compound; space group; system; functional; remark; result; experiment
Ag₇PbP₃S₁₂; P2₁/c; -; revPBE+D3; -; "lattice parameter along the a axis 10.653 Å; b-axis length 9.583 Å; c 20.864 Å; interaxial angle β 118.68 degrees"; -
Ca3Cr2Si3O12; Ia-3d; -; PBE0; -; incompressibility 160 GPa; bulk modulus 162 GPa (300 K, Brillouin scattering)
BaTe₄O₉; C2/c; -; GGA-PBE; -; computed E_g 3.04 eV; -
alpha-GeSe; Pnma; -; vdW-DF3-opt2; -; "lattice parameter along the a axis 10.939 Å; b-axis length 3.882 Å; c 4.381 Å"; a = 4.44, b = 3.86, c = 10.81 Å (orthorhombic layered, on the paper's own axes)
ZrSe₃; P2₁/m; -; GGA-PBE; -; cell volume per atom 26.6 Å³ per atom; volume 23.74 Å³/atom (diffraction)
CsB₃O₅; P2₁2₁2₁; -; HSE06+D3; -; computed E_g^dir 7.37 eV; optical gap 7.42 eV (absorption edge)
M'-type YTaO₄; -; -; PBE+D3; -; cell volume per atom 12.3 Å³ per atom; volume 12.25 Å³/atom (diffraction)
gaspéite (NiCO₃); -; -; PBE0; in its own antiferromagnetic order; magnetic moment 0.00 μ_B/atom; -
L12 Cu₃Au; -; -; B3LYP; -; incompressibility 113 GPa; bulk modulus 152 GPa
Pb₂Nb₂O₃(SeO₃)₄; C2/c; r2SCAN-optimized structure; r²SCANh; -; computed E_g 3.75 eV; Pb2Nb2O3(SeO3)4 (monoclinic): band gap 3.15 eV
tetragonal Mo₂N; -; -; optB88-vdW; -; spin magnetic moment of Mo 0.00 μ_B; -
Pr₃Ga₃Ge₂O₁₀S₃; P6̄2c; -; r2SCAN meta-GGA; -; "lattice parameter along the a axis 10.109 Å; c 7.411 Å"; -
cubic CoO; Fm3̄m; -; vdW-DF3-opt2; -; cell volume per atom 9.0 Å³ per atom; volume 9.65 Å³/atom (diffraction)
Li₂In₂GeSe₆; Cc; -; GGA-PBE; -; cell volume per atom 27.3 Å³ per atom; volume 25.68 Å³/atom (296 K, diffraction)
Nb₄AlC₃; P6₃/mmc; -; vdW-DF3-opt2; -; "lattice parameter along the a axis 3.136 Å; c 24.211 Å"; a = 3.123, c = 24.109 Å (413 MAX phase)
rutile MnF₂; P4₂/mnm; -; r²SCAN+D4; with HSE06's ε∞; highest zone-center phonon frequency with LO-TO splitting 511 cm^-1; -